First-principles data

[r2SCANh] In2SiSe in I-42d: static εr = 14
[r2SCAN+rVV10] molybdenum diboride in P63/mmc, hexagonal: V/N = 9 Å³ per atom; vs expt.: MoB2 (P6/mmm): volume 8.27 Å³/atom (diffraction)
[DD-r2SCANH with spin-orbit coupling] bismuth tetroxide in C2/c, monoclinic: DD-r2SCANH minimum direct gap minus fundamental gap = 0.08 eV
[r2SCAN] YCuTe2 in P3m1, temperature: 600, carriers: electrons, doping: 19: AMSET peak σS² along the most favourable axis divided by σS² along the least favourable axis at equal n-type doping and 600 K = 30.9, maximum n-type thermoelectric figure of merit at 600 K for an assumed κL = 1.05, electron DP constant = 1.2 eV, ε∞ (AMSET input) = 10.8
[r2SCAN] CaMg2UN4 in I4/mmm: lattice thermal conductivity along the a axis at 300 K from the Boltzmann transport equation with r2SCAN = 6.96 W m-1 K-1, BTE-calculated b-direction phonon thermal conductivity κph at 300 K in r2SCAN = 6.96 W m-1 K-1, lattice thermal conductivity along the c axis at 300 K (BTE, r2SCAN) = 8.48 W m-1 K-1, phonon mean free path at 50% cumulative lattice thermal conductivity at 300 K (BTE, r2SCAN) = 58.6 nm, isotopically pure average lattice thermal conductivity at 300 K (r2SCAN, BTE) = 7.50 W m-1 K-1, relative weight of four-phonon processes in the scattering of heat-conducting phonons at 300 K (r2SCAN Boltzmann transport) = 10.8 %
[r2SCAN+rVV10] (301) Hf3Si2 surface in P4/mbm, tetragonal: surface energy = 2.6 J m⁻²
[the bands' velocities (r2SCAN, with PBEsol's spin-orbit correction)] HfTi4N4 in I4/m, tetragonal: plasma energy ħω_p (r2SCAN) = 4.08 eV
[r2SCAN+rVV10] Cs2ZnZrSe4 in Fddd, orthorhombic: bulk modulus = 17 GPa
[r2SCAN+rVV10] SmBi3S6 in P21/m, monoclinic: formation energy = -0.9 eV per atom
[r2SCAN] MgAuZn in Cmcm: shear modulus G = 33 GPa, Young modulus = 88 GPa
[r2SCAN] AgCuCdSiSe4 in I-4, tetragonal: calculated density = 5.45 g/cm³, energy above the lowest-energy combination of other phases = 11 meV/atom, cohesive energy Ec = 3.28 eV per atom
[r2SCAN] AlTi3N4 in Pm-3m, cubic: shear modulus G = 201 GPa, Young modulus = 489 GPa
[Boltzmann transport at a constant relaxation time (r2SCAN's bands fitted to HSE06's, with spin-orbit coupling)] Sb2TeSe2 in R-3m, rhombohedral, temperature: 300, bands: hse06, doping: 19: p-type Seebeck coefficient S (10¹⁹ cm⁻³, 300 K, CRTA) = 273 uV/K, hole conductivity effective mass at 300 K and a carrier concentration of 10¹⁹ cm⁻³ = 0.32 m_0, p-type complexity factor Nv*K* at 300 K and p = 10¹⁹ cm⁻³ = 4.0, p-type PF_max (300 K, τ = 10 fs) = 25.5 μW/(cm K²), p-type PF_max (best axis, 300 K, τ = 10 fs) = 27.5 μW/(cm K²), peak σS² along the most favourable axis relative to σS² along the least favourable axis at equal p-type doping (300 K) = 1.3
[r2SCAN+U] CuNiV4O12 in P-1: calculated density = 4.31 g/cm³
[PBEsol] (010) CaCuIn2 surface in Cmcm, orthorhombic: surface energy = 0.7 J m⁻²
[r2SCAN] palladium(II) sulfate in P42/m, tetragonal: V/N = 14 Å³ per atom